First-principles data

Calculations on Cl6 Er1 K2 Na1 (P2<sub>1</sub>/c, no. 14) with r2SCAN+rVV10 shifted to the HSE06 gap yield a long-wavelength limit of the optical refractive index n<sub>∞</sub> of 1.64, a clamped-ion dielectric permittivity ε(∞) of 2.71, a n(589 nm) of 1.67, an optical birefringence (λ → ∞) of 0.003, a birefringence (λ = 589 nm) of 0.003 and an Abbe no. of 46.
With DFT-r2SCAN, we obtain for Mo1 Nb3 (Fm-3m, no. 225) (remark: metallic, and in good metals electrons carry most of the heat) a carrier thermal conductivity at 300 K according to the Wiedemann–Franz law of 64 W/(m·K), a B/G ratio of 7.00, a longitudinal wave speed c<sub>L</sub> of 5.11 km/s, a shear-wave speed c<sub>s</sub> of 1.77 km/s, an average sound velocity of 2.01 km/s, a Debye temperature T<sub>D</sub> of 232 K and a minimal lattice thermal conductivity (k<sub>min</sub>) of 0.72 W/(m·K). In the lab, Mo1 Nb3 (alloy, Im-3m) shows a Debye temperature of 305 K (calorimetric, low-temperature specific heat).
With DFT-r2SCAN, we obtain for Sc4IrPd3 (P4/mmm) a 450 nm reflectance of 26 %, a 550 nm reflectance of 43 %, a 633 nm reflectance of 53 % and a 650 nm reflectance of 56 %.
Calculations on Ni4 Pd5 (I4/mmm, no. 139) with DFT-r2SCAN yield a net spin moment of 0.55 μ_B/atom.